DFT results

Measurements on unstrained Hf0.5Ti0.5O2 (Pbcn) find a density of 7.21 g/cm³. Within DFT (PBEsol), ordered Hf0.5Ti0.5O2 (I4_1md) ((001) biaxial strain, ε = +2.25%) is found to have a lattice constant a of 6.832 Å, a lattice constant c of 6.087 Å, a density of 6.788 g/cm³, a mean distance to the nearest neighbour of 1.974 Å, a shortest distance from Ti to its first shell of neighbours of 1.952 Å and a longest distance from Ti to its first shell of neighbours of 2.087 Å.

Within LAK, ordered Ta0.25Nb0.75N (P-6m2) (ε_[0001] = +1.5%, uniaxial) (remark: doubtful) is found to have a density of states within about 0.2 eV of the Fermi level of 0.038 states/eV per atom.

When Re3B (Cmcm) is measured, the volume is 12.21 Å³/atom (diffraction). Re3B (rhenium boride) (Cmcm) was studied in DFT (r2SCAN), where its volume equals 12 Å³/atom.

Within PET-MAD-S 1.6 (machine-learned potential), ordered K0.5Na0.5HTe (Pm) is found to have a volume of 27 Å³/atom.